DFT results

Formula  Symmetry  Case  Functional  Remark  Result  lab value
iron monoaluminide  Pm-3m, no. 221  (110) biaxial strain, ε = -2%  DFT-PBE  -  mean density of states in a window of roughly ±0.2 eV centred on EF 1.032 states/eV per atom; average Fermi velocity 3.294 10⁵ m/s; spin polarization near the Fermi level -71.72 %; maximum site-projected spin moment 0.720 μ_B  unstrained FeAl (Pm-3m): ordered moment 0 μB (for Fe)
WVS2Se2  -  nanosheet, keeping the NbWS2Se2 lattice  DFT-r2SCAN  -  mean density of states in a window of roughly ±0.2 eV centred on EF 0.468 states/eV per atom  -
ZrSiC2  P4/mmm, no. 123  -  DFT-r2SCAN  -  mean density of states in a window of roughly ±0.2 eV centred on EF 0.187 states/eV per atom; average Fermi velocity 7.247 10⁵ m/s  -
NiCo2RuSi4  R-3m, no. 166  -  DFT-r2SCAN  -  mean density of states in a window of roughly ±0.2 eV centred on EF 0.368 states/eV per atom  -
GaInNAs  P3m1, no. 156  under uniaxial strain of +2.4% in the [0001] direction  DFT-r2SCAN  -  mean density of states in a window of roughly ±0.2 eV centred on EF 0.105 states/eV per atom  -
A15 trivanadium silicide  Pm-3n, no. 223  (111) biaxial strain, ε∥ = +1%, ε⊥ = 0  DFT (LDA)  -  mean density of states in a window of roughly ±0.2 eV centred on EF 1.569 states/eV per atom  -
HfWS2Te2  P-6m2, no. 187  keeping the WReS2Te2 lattice  r²SCAN+rVV10  -  mean density of states in a window of roughly ±0.2 eV centred on EF 0.437 states/eV per atom  -
SnSi4C3Ge2  P3m1, no. 156  pressure: 5 GPa  RPBE  -  mean density of states in a window of roughly ±0.2 eV centred on EF 0.149 states/eV per atom  -
Ni3Mn  Pm-3m, no. 221  -  DFT-PBE  -  mean density of states in a window of roughly ±0.2 eV centred on EF 1.106 states/eV per atom; average Fermi velocity 2.425 10⁵ m/s; spin polarization near the Fermi level 14.99 %; maximum site-projected spin moment 2.902 μ_B  ordered moment 3.18 μB (Cu3Au type, ordered, for Mn, 298 K, neutron diffraction)
NbSSe  R3m  on the lattice of MoSSe  r²SCAN+rVV10  -  mean density of states in a window of roughly ±0.2 eV centred on EF 0.783 states/eV per atom; average Fermi velocity 2.698 10⁵ m/s  -
SrTaNb2O6  Amm2  -0.8% uniaxial strain along [001]  DFT (LDA)  -  mean density of states in a window of roughly ±0.2 eV centred on EF 0.319 states/eV per atom; energy difference ΔE with respect to the unstrained lattice 0.796 meV per atom; uniaxial stress σ (positive in tension) -2.301 GPa  -
TaWS3Te  P3m1  -  DFT-r2SCAN  -  mean density of states in a window of roughly ±0.2 eV centred on EF 0.410 states/eV per atom  -
Ni2Zn2BiAs  P4mm  -  DFT-r2SCAN  -  mean density of states in a window of roughly ±0.2 eV centred on EF 0.415 states/eV per atom  -
CdSe  P63/mmc  -  DFT (LDA)  doubtful  mean density of states in a window of roughly ±0.2 eV centred on EF 0.049 states/eV per atom  -
Co3Fe  Pmmm, no. 47  under uniaxial strain of +2% in the [010] direction  DFT-PBE  -  mean density of states in a window of roughly ±0.2 eV centred on EF 0.953 states/eV per atom; average Fermi velocity 3.184 10⁵ m/s; spin polarization near the Fermi level -56.98 %; maximum site-projected spin moment 2.494 μ_B  -
cubic tungsten carbide  -  (110) biaxial strain, ε∥ = -1.5%, ε⊥ = 0  DFT (LDA)  -  mean density of states in a window of roughly ±0.2 eV centred on EF 0.504 states/eV per atom  -